[HISS] scheelite-type yttrium orthovanadate (space group I41/a, tetragonal), Te on the Y site, 1/4 substitution: computed largest gap near EF = 3.428 eV, computed HOMO-LUMO energy gap ΔEHL = 3.428 eV, net spin magnetisation per cell = 1 μ_B, max. atomic spin moment ms = 0.797 μ_B [experiment: YVO4 (I41/amd): optical gap 3.78 eV (at an unstated temperature, by optical absorption, on a single crystal)]